Computed values

compound  symmetry  case  functional  remark  ionization potential [eV]  lab value
cubic MgO  Fm-3m  (110) slab, 11.9 Å thick film  HSE06@PBE  -  5.99  MgO (Fm-3m): ionisation energy = 6.7 eV (MIES)
rhombohedral PbSiC$_2$  R3m  (11-20) slab, 10.2 Å thick film  DFT (PBEsol)  -  4.04  -
Ga2SeS  R3m  sheet, 3 layers  PBE+D3(BJ)  doubtful  5.11  -
trigonal Al$_3$P$_2$As  P3m1  (11-20) slab, 7.8 Å thick film  DFT (PBEsol)  -  5.62  -
orthorhombic Pb$_3$SSe$_2$  Immm  (010) slab, 6.0 Å thick film  r2SCAN meta-GGA  -  4.60  -
anti-CdCl2-type Cs$_2$O  -  (11-20) slab, 8.2 Å thick film  DFT (PBEsol)  -  2.12  -
HfO2  P42/nmc  (100) surface, 7.1 Å film  HSE06@PBE  -  7.08  -
orthorhombic Ta$_2$O$_5$  Pmmn  (010) slab, 19.7 Å thick film  HSE06@PBE  -  6.84  -
ZrO2  P42/nmc  (100) surface, 9.0 Å film  r2SCAN meta-GGA  -  5.32  -
orthorhombic tridymite (SiO$_2$)  C222$_1$  (110) slab, 4.4 Å thick film  DFT (PBE)  -  8.34  SiO2 (amorphous): ionisation energy = 9.4 eV
3C-SiC  F-43m  (110) slab, film thickness: 4.6 Å, termination: H  DFT (PBE)  -  5.24  -
trigonal YLuO$_3$  P3m1  (11-20) slab, 7.3 Å thick film  HSE06@PBE  -  5.79  -
rutile TiO$_2$  -  (001) slab, 14.6 Å thick film  HSE06 hybrid DFT  -  6.92  ionisation energy = 7.36 eV (single crystal, (001) face, photoelectron spectroscopy)
SnO  -  2D form  PBE+D3  -  5.47  -
monoclinic ordered W$_{0.5}$Mo$_{0.5}$Se$_2$  C2/m  2D form, 2 layers thick  r2SCAN+D3(BJ)  -  5.26  -
O3-NaCoO$_2$  -  (11-20) slab, 8.8 Å thick film  PW91  -  3.40  -
rhombohedral CsGeBr$_3$  -  (11-20) slab, 16.0 Å thick film  PBE0@PBE  -  6.36  -
SnSe$_2$  -  2D form  DFT (PBEsol)  -  5.93  -
rhombohedral SnSb$_2$Te$_4$  R-3m  2D form, 1 monolayer  rev-vdW-DF2  -  5.08  -
tetragonal CeO$_2$  I4$_1$/amd  (100) slab, 4.2 Å thick film  DFT-LDA  -  5.71  CeO2 (Fm-3m): ionisation energy = 7.6 eV (film, (100) face, photoelectron spectroscopy)
ScHgGaO4  R3m  (11-20) surface, 8.3 Å film  DFT-LDA  -  6.45  -
ilmenite CdSnO3  R-3  (0001) surface, 20.0 Å film  DFT (PBEsol)  -  6.41  -
sphalerite (ZnS)  -  (110) slab, 11.4 Å thick film  DFT (PBE)  -  6.02  ionisation energy = 7.5 eV ((110) face, photoemission)
Al3PSb2  Imm2  (100) surface, 4.2 Å film  DFT (PBEsol)  -  5.40  -